Simulation summary

DFT (PBEsol) run on inverse perovskite Ti₃InN, (001) in-plane biaxial strain of -2% (remark: without LO-TO splitting) finished: top zone-centre optical mode = 651 cm⁻¹
DFT (PBEsol) run on tetragonal VMn₂ (#139) (remark: without LO-TO splitting) finished: top zone-centre optical mode = 344 cm⁻¹
optB88-vdW run on cubic cuprous oxide (Cu₂O) (#224), ε_[111] = +1.5%, uniaxial finished: V/N = 13 A^3/atom; vs measured: unstrained Cu2O (Pn-3m): volume 12.96 Å³/atom (diffraction)
DFT (PBEsol) run on trigonal BaSrZn₂Sn₂ (#164) finished: a-axis length = 4.621 Å, lattice parameter c = 9.305 Å, density = 5.723 g/cm3, mean NN distance = 2.953 Å
HSE06 hybrid DFT run on tetragonal TaPtAl (#107) finished: bulk elastic modulus = 212 GPa
r2SCAN meta-GGA run on AuTaF6 (P42/mcm) (remark: doubtful) finished: directionally averaged hole effective mass (harmonic mean) = 2.427 m_0
r2SCAN meta-GGA run on Y2RuPdZn (Imm2) finished: density of states within about 0.2 eV of the Fermi energy = 0.512 states/eV per atom
PET-OMat-S (machine-learned potential) run on tetragonal Ru₂Al₃ (#139), [100] axis strained by +2%, remaining dimensions unchanged (remark: without LO-TO splitting) finished: top zone-centre optical mode = 383 cm⁻¹